Simulation summary

crystal; symmetry; system; functional; remark; result; measured
A-site-ordered perovskite SrCu3Fe4O12; -; -; r²SCAN; -; formation enthalpy -1.44 eV per atom; -
Hf3GeO8; I-42m; (112) surface; r²SCAN; -; surface formation energy 1.52 J/m^2; -
HAsO3; P-1; (001) surface; r2SCAN+rVV10; -; surface formation energy 0.27 J/m^2; -
β-ZnC2O4; -; -; r2SCAN+rVV10; -; formation enthalpy -1.37 eV per atom; formation enthalpy -984.7 kJ/mol (powder)
cubic magnesium telluride (MgTe); F-43m; -; r2SCAN+rVV10; -; "shear modulus of elasticity 13.1 GPa; elastic modulus (E) 35.3 GPa"; -
monoclinic aluminum titanium oxide (Al4TiO8); C2/m; -; HSE06; -; theoretical minimum direct band gap 4.19 eV; -
Ba4FeNbO8; P21/c; -; HSE06; the magnetic order is undecided; total magnetic moment per atom 0.00 Bohr magnetons per atom; -
monoclinic Na2H(BH4); Cm; -; the RPA on a reaction (on r2SCAN's orbitals); -; energy cost of H2 loss within the random-phase approximation (RPA) 0.61 eV per molecule; -
wurtzite-derived MgGeN2; -; start: r²SCAN; GW (G0W0@r2SCAN); -; theoretical band gap 4.64 eV; MgGeN2 (Pna21): band gap 4.28 eV (film, optical transmittance)
orthorhombic Mn-Fe-Co compound Mn4FeCo3; Immm; -; r²SCAN; -; theoretical band gap 0.00 eV; -
tetragonal Cu2InBS4; I-42m; -; r²SCAN; -; total magnetic moment per atom 0.00 Bohr magnetons per atom; -
orthorhombic niobium telluride (NbTe3); Cmcm; -; optB86b-vdW; -; volume per atom 26.4 Å^3/atom; -